an independent-particle absorption spectrum (r2SCAN, shifted to HSE06's gap) gives Sn3O4 in Pccn a 589 nm birefringence of 0.109, a refractive index at 589 nm of 2.30 and a calculated absorption onset offset E_onset − Eg of 0.63 eV.
an independent-particle absorption spectrum (r2SCAN+rVV10, shifted to HSE06's gap) predicts that Ca2BCF3 in Pcca has a 589 nm birefringence of 0.112, a refractive index at 589 nm of 1.50 and a calculated absorption onset offset E_onset − Eg of 0.07 eV.
an independent-particle absorption spectrum (r2SCAN, shifted to HSE06's gap) gives LiTi6Nb3O20 in Cmm2 a 589 nm birefringence of 0.218, a refractive index at 589 nm of 2.48 and a calculated absorption onset offset E_onset − Eg of 0.56 eV.
an independent-particle absorption spectrum (r2SCAN+rVV10, shifted to HSE06's gap) gives orthorhombic CdP2 a 589 nm birefringence of 0.111, a refractive index at 589 nm of 3.26 and a calculated absorption onset offset E_onset − Eg of 0.39 eV. Experimentally, CdP2 (P43212) has a refractive index of 3.422 (single crystal, at 632.8 nm, in the basal plane, 293 K).
an independent-particle absorption spectrum (r2SCAN+rVV10, shifted to HSE06's gap) gives 2H-LiNbSe2 a 589 nm birefringence of 1.906, a refractive index at 589 nm of 4.87 and a calculated absorption onset offset E_onset − Eg of 0.69 eV.
an independent-particle absorption spectrum (r2SCAN+rVV10, shifted to HSE06's gap) predicts that BSeF in Amm2 has a 589 nm birefringence of 0.904, a refractive index at 589 nm of 2.05 and a calculated absorption onset offset E_onset − Eg of 0.46 eV.
r²SCAN gives Na2PdSe2 in Cmc21 (gap: own, wavelength: 589, thickness: 500) a 589 nm birefringence of 2.708.
an independent-particle absorption spectrum (r2SCAN, shifted to HSE06's gap) predicts that Cs2O2 in Immm has a 589 nm birefringence of 0.077, a refractive index at 589 nm of 1.76 and a calculated absorption onset offset E_onset − Eg of 0.48 eV.
an independent-particle absorption spectrum (r2SCAN+rVV10, shifted to HSE06's gap) predicts that LaOBr3 in P21 has a 589 nm birefringence of 0.952, a refractive index at 589 nm of 2.40 and a calculated absorption onset offset E_onset − Eg of 0.43 eV.
an independent-particle absorption spectrum (r2SCAN, shifted to HSE06's gap) gives SrMg2MoN4 in I-42m a 589 nm birefringence of 0.017, a refractive index at 589 nm of 2.49 and a calculated absorption onset offset E_onset − Eg of 0.05 eV.
an independent-particle absorption spectrum (r2SCAN+rVV10, shifted to HSE06's gap) gives Rb2LiScCl6 in Fm-3m a 589 nm birefringence of 0.000, a refractive index at 589 nm of 1.76 and a calculated absorption onset offset E_onset − Eg of 0.11 eV.
an independent-particle absorption spectrum (r2SCAN+rVV10, shifted to HSE06's gap) predicts that Cd2SnO4 in Pbam has a 589 nm birefringence of 0.009, a refractive index at 589 nm of 2.15 and a calculated absorption onset offset E_onset − Eg of 0.76 eV.
an independent-particle absorption spectrum (r2SCAN+rVV10, shifted to HSE06's gap) gives BCN in Imm2 a 589 nm birefringence of 1.542 and a calculated absorption onset offset E_onset − Eg of 0.00 eV.
an independent-particle absorption spectrum (r2SCAN+rVV10, shifted to HSE06's gap) predicts that PtSc6Cl10 in P-1 has a 589 nm birefringence of 0.644, a refractive index at 589 nm of 2.67 and a calculated absorption onset offset E_onset − Eg of 0.09 eV.
an independent-particle absorption spectrum (r2SCAN+rVV10, shifted to HSE06's gap) predicts that Ba4AcSbTe4 in I4/mmm has a 589 nm birefringence of 0.045, a refractive index at 589 nm of 2.82 and a calculated absorption onset offset E_onset − Eg of 0.01 eV.
an independent-particle absorption spectrum (r2SCAN+rVV10, shifted to HSE06's gap) predicts that NaBeAs in P63/mmc has a 589 nm birefringence of 0.341, a refractive index at 589 nm of 3.10 and a calculated absorption onset offset E_onset − Eg of 0.61 eV.
an independent-particle absorption spectrum (r2SCAN, shifted to HSE06's gap) predicts that Na2Lu2B2TeO10 in P21/c has a 589 nm birefringence of 0.016, a refractive index at 589 nm of 1.80 and a calculated absorption onset offset E_onset − Eg of 0.45 eV.
r2SCAN+rVV10 predicts that CsAuSe in Cmcm (gap: own, wavelength: 589, thickness: 500) has a 589 nm birefringence of 0.560.
an independent-particle absorption spectrum (r2SCAN+rVV10, shifted to HSE06's gap) predicts that K2Te3 in Immm has a 589 nm birefringence of 7.529 and a calculated absorption onset offset E_onset − Eg of 0.47 eV.
an independent-particle absorption spectrum (r2SCAN+rVV10, shifted to HSE06's gap) predicts that KYTe2 in R-3m has a 589 nm birefringence of 0.261, a refractive index at 589 nm of 2.71 and a calculated absorption onset offset E_onset − Eg of 1.05 eV.
an independent-particle absorption spectrum (r2SCAN+rVV10, shifted to HSE06's gap) predicts that lithium niobite (LiNbO2) has a 589 nm birefringence of 1.347, a refractive index at 589 nm of 3.13 and a calculated absorption onset offset E_onset − Eg of 0.00 eV.
an independent-particle absorption spectrum (r2SCAN, shifted to HSE06's gap) predicts that Ca2Hg3Zn2F10 in P-1 has a 589 nm birefringence of 0.629, a refractive index at 589 nm of 1.99 and a calculated absorption onset offset E_onset − Eg of 0.32 eV.
an independent-particle absorption spectrum (r2SCAN, shifted to HSE06's gap) gives Mg2CdMoO6 in R3 a 589 nm birefringence of 0.037, a refractive index at 589 nm of 2.35 and a calculated absorption onset offset E_onset − Eg of 0.10 eV.
an independent-particle absorption spectrum (r2SCAN+rVV10, shifted to HSE06's gap) gives delafossite CuInO2 in R-3m a 589 nm birefringence of 0.202, a refractive index at 589 nm of 2.15 and a calculated absorption onset offset E_onset − Eg of 1.41 eV.
an independent-particle absorption spectrum (r2SCAN+rVV10, shifted to HSE06's gap) predicts that Cs2NiAs2 in Cmcm has a 589 nm birefringence of 1.270, a refractive index at 589 nm of 3.69 and a calculated absorption onset offset E_onset − Eg of 0.20 eV.
an independent-particle absorption spectrum (r2SCAN+rVV10, shifted to HSE06's gap) gives 4H-CdBr2 a 589 nm birefringence of 0.031, a refractive index at 589 nm of 2.05 and a calculated absorption onset offset E_onset − Eg of 0.19 eV. Experimentally, CdBr2 (R-3m) has a refractive index of 1.866 (at 589 nm, least principal value).
an independent-particle absorption spectrum (r2SCAN+rVV10, shifted to HSE06's gap) predicts that KInTe2 in I4/mcm has a 589 nm birefringence of 0.373, a refractive index at 589 nm of 2.99 and a calculated absorption onset offset E_onset − Eg of 0.79 eV.
an independent-particle absorption spectrum (r2SCAN+rVV10, shifted to HSE06's gap) gives Rb3PdC2F in P4/mmm a 589 nm birefringence of 1.842 and a calculated absorption onset offset E_onset − Eg of 0.25 eV.
an independent-particle absorption spectrum (r2SCAN, shifted to HSE06's gap) gives HfZrO2Se2 in R3 a 589 nm birefringence of 0.000 and a calculated absorption onset offset E_onset − Eg of 0.48 eV.
an independent-particle absorption spectrum (r2SCAN, shifted to HSE06's gap) predicts that In2PO2N in Cmc21 has a 589 nm birefringence of 0.432, a refractive index at 589 nm of 3.00 and a calculated absorption onset offset E_onset − Eg of 0.46 eV.